Calculated properties

compound  space group  case  measured  method  remark  result
Zn3S2Te  I-4m2  -4.5% biaxial strain in the (001) plane, other dimensions held  -  r2SCAN meta-GGA  -  strain-induced change in total energy 46.53 meV atom⁻¹; average in-plane stress (σxx + σyy)/2 (tensile > 0) -8.199 GPa
InAu4Y  F-43m  -  -  DFT-LDA  -  theoretical E_gap 0.00 eV
Si4C3Ge  P6_3mc  uniaxially strained by -4.5% along [0001]  -  DFT (PBEsol)  -  strain-induced change in total energy 33.47 meV atom⁻¹; applied uniaxial stress (σ > 0 for tension) -18.81 GPa
ordered Ga0.5Al0.5N  P3m1  -  -  HSE06@PBE  -  theoretical min. direct gap 4.077 eV
In2GaP2As  I-4m2  -  -  DFT-LDA  -  average volume per atom 23.9 Å^3/atom
Na5MnO4  Pmn21  spins ferromagnetic  -  HSEsol  -  maximum site-projected spin moment 3.608 μ_B
ε-indium monoselenide  -  biaxially strained by -1.5% in the (0001) plane  -  DFT-LDA  -  average volume per atom 27.7 Å^3/atom
ordered Ga0.8Al0.2As  R3m  at the lattice parameters of Ga4AlP5  -  r2SCAN+rVV10  -  harmonic mean of the directional hole effective masses 0.181 m0
rock salt tin monoselenide  Fm-3m  -  SnSe (Pnma): Poisson's ratio 0.37 (ultrasonic pulse echo); SnSe (α, Pnma): shear modulus 16 GPa, Young's modulus 39 GPa  AM05  -  Voigt–Reuss–Hill shear modulus 32.16 GPa; Young's modulus E in the Hill approximation 80.41 GPa; elastic stiffness constant C11 141.7 GPa; elastic stiffness constant C12 9.60 GPa; elastic stiffness constant C44 18.97 GPa; isotropic Poisson ratio (VRH) 0.250
chalcopyrite zinc germanium arsenide  I-42d  biaxially strained by +3% in the (001) plane  unstrained ZnGeAs2 (I-42d): volume 22.40 Å³/atom (diffraction)  r2SCAN meta-GGA  -  average volume per atom 23.2 Å^3/atom
dicobalt phosphide  Fm-3m  biaxially strained by +1.5% in the (001) plane  -  DFT-LDA  -  frequency of the lowest Γ-point optical mode (negative values denote imaginary frequencies) 303.0 cm^-1
ordered Hf0.5Zr0.25Ti0.25O2  Pm  +4.5% equibiaxial strain in (010), other strain components zero  -  DFT (PBE)  -  theoretical E_gap 2.79 eV
Ti2Zn3Sb4  P-43m  at 1 GPa  -  DFT (PBEsol)  -  average volume per atom 25.4 Å^3/atom
NiFeO2F2  Pc  -  -  PBE+U  -  lattice parameter a 3.085 angstrom; cell length b 6.628 angstrom; lattice constant c 6.495 angstrom; β angle of the conventional unit cell 91.50 deg
Hg4Ni  Im-3m  -  -  DFT (PBEsol)  -  average volume per atom 21.8 Å^3/atom
Sn2Cu3Au3  P-6m2  biaxially strained by +2% in the (0001) plane  -  r2SCAN meta-GGA  -  electronic density of states near the Fermi level (within about 0.2 eV) 0.266 states/eV per atom; average in-plane stress (σxx + σyy)/2 (tensile > 0) 1.444 GPa
fluorite-type CoSi2  Fm-3m  -3% biaxial strain in the (001) plane  -  DFT (PBEsol)  without LO-TO splitting  highest phonon wavenumber at q = 0 (without LO–TO splitting) 379 cm^-1
AlCoMnSi  F-43m  -  -  optB88-vdW  -  E_f -0.40 eV atom⁻¹
wurtzite cadmium sulphide  P6_3mc  biaxially strained by -2.4% in the (0001) plane  unstrained CdS (P63mc): a = 4.136, c = 6.714 Å; unstrained CdS (hexagonal, P63mc): density 4.82 g/cm³ (298 K)  DFT (PBE)  -  lattice parameter a 4.100 angstrom; lattice constant c 6.980 angstrom; D_calc 4.723 g/cm^3; average nearest-neighbor distance 2.544 angstrom; minimum distance from S to its nearest neighbors 2.544 angstrom; largest S–ligand distance in the first coordination shell 2.558 angstrom
monoclinic AlGaO3  -  -  -  DFT (PBEsol)  -  minimum distance from O to its nearest neighbors 1.765 angstrom; largest O–ligand distance in the first coordination shell 2.067 angstrom
MnBaSb2  I4/mmm  ε = +1.5% along [001], all other strain components zero  -  optB86b-vdW  -  magnetic moment per atom 0.00 μ_B/atom
Zr5C2N3  R-3m  -  -  DFT (PBE)  -  electronic density of states near the Fermi level (within about 0.2 eV) 0.235 states/eV per atom
InAuLa  P-62m  -  volume 24.79 Å³/atom (diffraction)  DFT (PBE)  -  average volume per atom 25.9 Å^3/atom
ordered InP0.5As0.25Sb0.25  Pmm2  uniaxially strained by +2.25% along [010]  -  PBE+D4  -  strain-induced change in total energy 2.739 meV atom⁻¹; applied uniaxial stress (σ > 0 for tension) 1.424 GPa